1. Co₄HfNbSi₄ in Cmmm: RPBE volume per atom 13.4 A^3/atom
2. SnSi₃CGe₃ in Cm, -1.5% (001) biaxial strain: GGA-PBE volume per atom 19.9 A^3/atom
3. HfSiC₂ in P6₃mc, +0.5% (101̄0) biaxial strain: PBE+SOC volume per atom 13.4 A^3/atom
4. ordered Na₀.₅Li₀.₅NbSe₃ in R32: PET-MAD-S 1.6 (machine-learned potential) volume per atom 23.4 A^3/atom
5. Cs2PdI6 in I4/mmm: GGA-PBE volume per atom 44.1 A^3/atom
6. Mg2Si in Fm-3m: AM05 volume per atom 21.1 A^3/atom; vs experimental value: volume 21.22 Å³/atom (diffraction)
7. AgSb in P63/mmc: PET-OMat-S (machine-learned potential) volume per atom 24.5 A^3/atom
8. RbW₂O₆ in Fm3̄m, -3% (001) biaxial strain: SevenNet-l3i5 (machine-learned potential) volume per atom 13.1 A^3/atom
9. half-Heusler zirconium nickel tin: PET-MAD-S 1.6 (machine-learned potential) volume per atom 19.1 A^3/atom; vs experimental value: volume 19.04 Å³/atom (diffraction)
10. Co₃NiSi₈ in I4/mmm, +1% (001) biaxial strain: GFN1-xTB (tight binding) volume per atom 14.0 A^3/atom
11. rock-salt LaS in Fm-3m: GGA-PBEsol volume per atom 24.4 A^3/atom; vs experimental value: volume 24.24 Å³/atom (diffraction)
12. Au₁₀CdSn in C2, -1.5% (001) biaxial strain: GGA-PBE volume per atom 18.7 A^3/atom
13. Co₂Pt₅NiSi₈ in Cm: r2SCAN meta-GGA volume per atom 13.7 A^3/atom
14. ordered BiTe₀.₅Se₀.₅ in P3m1, -1% (0001) biaxial strain: PET-OMat-S+D3(BJ) (machine-learned potential) volume per atom 31.3 A^3/atom
15. AuNi₂ in I4/mmm: GGA-PBE volume per atom 13.2 A^3/atom
16. GaBN₂ in R3m, pressure: 20 GPa: GGA-PBEsol volume per atom 8.0 A^3/atom
17. VPtSSe₃ in P3m1, -0.8% (0001) biaxial strain: PBE+D3(BJ) volume per atom 19.1 A^3/atom
18. ordered BaSe₀.₇₅S₁.₂₅ in P1: MACE-MPA-0 (machine-learned potential) volume per atom 32.1 A^3/atom
19. Sr₃HfTi₂O₉ in P4/mmm: GGA-PBE volume per atom 13.0 A^3/atom
20. rutile-type silica, pressure: 12 GPa: non-SCC DFTB (tight binding) volume per atom 7.3 A^3/atom; vs experimental value: SiO2 (P42/mnm) at ambient pressure: volume 7.76 Å³/atom (diffraction)
21. Sc₂GeSnO₇ in Cm: MACE-MPA-0 (machine-learned potential) volume per atom 13.8 A^3/atom
22. ordered GeSe₀.₂Te₀.₈ in R3m: PET-OMAD-S (machine-learned potential) volume per atom 28.0 A^3/atom
23. gamma′-Fe₂Ni₂N, -2.4% (001) biaxial strain: GGA-PBE volume per atom 10.4 A^3/atom
24. cubic titanium carbide: GGA-PBEsol volume per atom 9.9 A^3/atom; vs experimental value: volume 10.13 Å³/atom (diffraction)